antifluorite Mg2Sn (Fm-3m), +3% biaxial strain in the (001) plane | WC+SOC | DOS within ~0.2 eV of E_F: 0.108 states/eV per atom
Nb2CSi (P-6m2), on the lattice of W2CSi | PBEsol | DOS within ~0.2 eV of E_F: 0.529 states/eV per atom | average Fermi velocity: 2.953 10⁵ m/s | directionally averaged bare plasma frequency: 3.520 eV | ħω_p,ab: 3.821 eV | Drude plasma energy ħω_p along the c axis: 2.821 eV | ρ_0λ averaged over transport directions: 14.54 10⁻¹⁶ Ω m²
alpha-Zr, uniaxially strained by +2.4% along [11-20], zero transverse strain | PBEsol | DOS within ~0.2 eV of E_F: 1.036 states/eV per atom | directionally averaged bare plasma frequency: 4.070 eV | ρ_0λ averaged over transport directions: 13.16 10⁻¹⁶ Ω m² | strain energy per atom: 5.352 meV/atom | longitudinal stress in uniaxial tension (+) or compression (−): 3.087 GPa
TaWSi4 (P4/mmm) | rev-vdW-DF2 | DOS within ~0.2 eV of E_F: 0.218 states/eV per atom
Zr2NbCN2 (I4mm) | PBE | DOS within ~0.2 eV of E_F: 0.318 states/eV per atom
In5Sn (R32) | PBE+rVV10L | DOS within ~0.2 eV of E_F: 0.478 states/eV per atom
TaRu2Ga (Fm-3m), on the lattice of TaNi2Ga | PBEsol | DOS within ~0.2 eV of E_F: 0.050 states/eV per atom
WRuGe2 (Fm-3m) | PBE | DOS within ~0.2 eV of E_F: 1.111 states/eV per atom | average Fermi velocity: 3.560 10⁵ m/s | directionally averaged bare plasma frequency: 6.153 eV | ρ_0λ averaged over transport directions: 6.281 10⁻¹⁶ Ω m²
TiWRuAg (P4mm) | PBE | DOS within ~0.2 eV of E_F: 0.561 states/eV per atom | average Fermi velocity: 3.426 10⁵ m/s
VTaNb2C4 (I-4m2), on the lattice of HfTaNb2C4 | PBEsol | DOS within ~0.2 eV of E_F: 0.477 states/eV per atom
CuAl2 (P-3m1), with the lattice vectors of NiAl2 | r²SCAN | DOS within ~0.2 eV of E_F: 0.242 states/eV per atom | directionally averaged bare plasma frequency: 7.826 eV | ħω_p,ab: 8.551 eV | Drude plasma energy ħω_p along the c axis: 6.124 eV | ρ_0λ averaged over transport directions: 9.800 10⁻¹⁶ Ω m² | ab-plane ρ × λ: 8.581 10⁻¹⁶ Ω m²
YCd (Pm-3m) | PBEsol | DOS within ~0.2 eV of E_F: 1.151 states/eV per atom | average Fermi velocity: 3.028 10⁵ m/s | Voigt–Reuss–Hill shear modulus: 30.70 GPa | Young's modulus E in the Hill approximation: 79.47 GPa | single-crystal elastic constant C11: 86.07 GPa | single-crystal elastic constant C12: 53.62 GPa
CaPd2Si2 (I4/mmm), with the lattice vectors of CaPd2As2 | PBEsol | DOS within ~0.2 eV of E_F: 0.525 states/eV per atom
B2 WMo (Pm-3m) | PBEsol | DOS within ~0.2 eV of E_F: 0.518 states/eV per atom | average Fermi velocity: 6.434 10⁵ m/s | directionally averaged bare plasma frequency: 7.698 eV | ρ_0λ averaged over transport directions: 6.964 10⁻¹⁶ Ω m²
rock-salt HfC (Fm-3m), uniaxially strained by +3% along [001], zero transverse strain | PBE | DOS within ~0.2 eV of E_F: 0.143 states/eV per atom | directionally averaged bare plasma frequency: 3.535 eV | ħω_p,ab: 3.523 eV | Drude plasma energy ħω_p along the c axis: 3.560 eV | ρ_0λ averaged over transport directions: 27.60 10⁻¹⁶ Ω m² | ab-plane ρ × λ: 28.02 10⁻¹⁶ Ω m²
ScNi (Pm-3m), pressure: 12 GPa | PBEsol | DOS within ~0.2 eV of E_F: 0.598 states/eV per atom | average Fermi velocity: 6.430 10⁵ m/s | Voigt–Reuss–Hill shear modulus: 60.19 GPa | Young's modulus E in the Hill approximation: 161.0 GPa | single-crystal elastic constant C11: 234.1 GPa | single-crystal elastic constant C12: 130.8 GPa
TiNbN2 (P-6m2) | AM05 | DOS within ~0.2 eV of E_F: 0.597 states/eV per atom | average Fermi velocity: 2.530 10⁵ m/s
D022 TiAl3, pressure: 1.5 GPa | r²SCAN | DOS within ~0.2 eV of E_F: 0.400 states/eV per atom | average Fermi velocity: 5.019 10⁵ m/s
V (Im-3m), pressure: 4 GPa | revPBE | DOS within ~0.2 eV of E_F: 1.673 states/eV per atom | average Fermi velocity: 4.175 10⁵ m/s | directionally averaged bare plasma frequency: 8.571 eV | ρ_0λ averaged over transport directions: 3.316 10⁻¹⁶ Ω m²; vs experimental value: V (Im-3m) at ambient pressure: plasma energy 4.9 eV (295 K, Drude fit)
AlZrC2 (R-3m) | r²SCAN | DOS within ~0.2 eV of E_F: 0.572 states/eV per atom | average Fermi velocity: 4.520 10⁵ m/s | Voigt–Reuss–Hill shear modulus: 81.18 GPa | Young's modulus E in the Hill approximation: 215.0 GPa | single-crystal elastic constant C11: 380.1 GPa | single-crystal elastic constant C12: 132.8 GPa
NbWSi4 (Cmmm) | PBE | DOS within ~0.2 eV of E_F: 0.253 states/eV per atom
LuS (Fm-3m), with the lattice vectors of ScS | PBE | DOS within ~0.2 eV of E_F: 0.378 states/eV per atom | average Fermi velocity: 10.20 10⁵ m/s
TaAgCo2 (P4/mmm) | PBE (remark: doubtful) | DOS within ~0.2 eV of E_F: 0.172 states/eV per atom
TaNb2C3 (P-3m1) | PBE | DOS within ~0.2 eV of E_F: 0.333 states/eV per atom